First-principles data

L12 Mn3Ge (space group Pm-3m), +0.8% biaxial strain in the (111) plane by PET-OMat-S (machine-learned potential) → volume 12.4 Å³ per atom
orthorhombic Sr$_{4}$Ti$_{4}$O$_{11}$ (space group No. 38) by r2SCAN → volume 12.7 Å³ per atom
tetragonal SrPdS (space group No. 109) by PBEsol0 → volume 20.8 Å³ per atom
tetragonal Cs$_{2}$FeBrF$_{6}$ (space group No. 139), +1.2% strain applied along the [110] axis by PBEsol → volume 20.0 Å³ per atom
trigonal Lu$_{3}$As$_{2}$Se (space group No. 164) by r2SCAN → volume 22.8 Å³ per atom
monoclinic Ba$_{3}$Zn$_{2}$Pb$_{2}$Ge$_{2}$ (space group No. 8) by r2SCAN → volume 31.2 Å³ per atom
tetragonal Fe2Ge2U (space group I4/mmm, #139) by SevenNet-0 (machine-learned potential) → volume 15.6 Å³ per atom
C15 NbCo$_{2}$ (space group No. 227), -1.2% strain applied along the [111] axis by PET-MAD-S 1.6 (machine-learned potential) → volume 12.3 Å³ per atom; vs expt.: unstrained NbCo2 (Fd-3m): volume = 12.95 Å³/atom (diffraction)